Calculated properties

PET-OMAD-S (machine-learned potential) run on cubic GaIn₃N₄ (space group P4̄3m) finished: V/N = 14.4 Å^3/atom
PBE run on orthorhombic Li₂O₃Si (space group Cmc2₁) (remark: doubtful: it includes the strain energy of another functional's geometry) finished: formation enthalpy = -2.54 eV atom⁻¹; vs measured: formation enthalpy -1648.1 kJ/mol (298 K)
SevenNet-l3i5 (machine-learned potential) run on tetragonal Ba₂NbO₆Zr (space group P4/mmm) finished: elastic constant C44 = 62.42 GPa
MACE-MPA-0 (machine-learned potential) run on orthorhombic HfN₄TiZr₂ (space group Pmm2) finished: formation enthalpy = -1.75 eV atom⁻¹
LDA run on cubic CdO (space group Fm3̄m) finished: V/N = 12.6 Å^3/atom; vs measured: volume 12.95 Å³/atom (diffraction)
PBE run on MnSe (space group I-4m2) finished: ρ_calc = 4.543 g/cm^3, mean NN distance = 2.515 Å, lattice constant a = 4.142 Å, lattice constant c = 5.704 Å, avg. NN distance at the Se site (4 neighbors) = 2.515 Å; vs measured: MnSe (cubic, Fm-3m): density 5.45 g/cm³ (298 K)
GFN1-xTB (tight binding) run on monoclinic AsGa₂P (space group Cm), [100] axis strained uniaxially by +1.5% finished: V/N = 23.3 Å^3/atom
SevenNet-0 (machine-learned potential) run on trigonal Al₃Ga₂In₃N₈ (space group P3m1), [112̄0] axis strained uniaxially by +2.4% finished: V/N = 13.0 Å^3/atom
PBE run on wurtzite BP, [112̄0] axis strained uniaxially by +3% finished: lowest optical-branch frequency at the BZ center (negative for an imaginary mode) = 212.3 cm⁻¹
PET-MAD-S 1.6 (machine-learned potential) run on monoclinic GeSiTiV (space group Pm) (remark: without LO-TO splitting) finished: highest Γ-point phonon frequency = 369 cm⁻¹
PBE+D3(BJ) run on rock-salt AgCl (space group Fm-3m), +2% biaxial strain in the (001) plane finished: strain energy per atom = 3.108 meV atom⁻¹, average in-plane stress (tensile positive) = 1.104 GPa
PBE run on cubic CHgNi₃ (space group Pm3̄m) finished: lowest optical-branch frequency at the BZ center (negative for an imaginary mode) = 114.0 cm⁻¹
LDA run on tetragonal AsGe₂N₄Tl (space group I4̄), 4 GPa finished: computed electronic band gap = 0.00 eV
PBE run on monoclinic Al₂AuBi₂ (space group C2/c), +1% strain along [001], no Poisson relaxation finished: D(E) averaged from about 0.2 eV below to about 0.2 eV above EF = 0.361 states/eV per atom
PBEsol run on Hf5SnN6 (space group C2/m), -2.4% biaxial strain in the (010) plane finished: V/N = 11.7 Å^3/atom
GFN1-xTB (tight binding) run on monoclinic As₂Ga₃P (space group Cm), [010] axis strained uniaxially by -1% finished: lowest optical-branch frequency at the BZ center (negative for an imaginary mode) = 54.17 cm⁻¹